FeB in P-6m2, +1.5% biaxial strain in the (11-20) plane; SCAN; volume: 8.1 Å³ per atom [observed: unstrained FeB (Pnma): volume 8.23 Å³/atom (300 K, diffraction)]
ZrPd2Al in Fm-3m, lattice fixed to that of ZrPd2In; DFT-PBEsol; calculated band gap: 0.00 eV [observed: unstrained ZrPd2Al (Heusler, Fm-3m): band gap 0 eV (a metal, no gap)]
PbSi2CGe2 in Imm2; PET-MAD-S 1.6 (machine-learned potential); energy of formation: 0.42 eV per atom
Sr2YLuAg2Se6 in Cm; DFT-HSE06; calculated band gap: 1.58 eV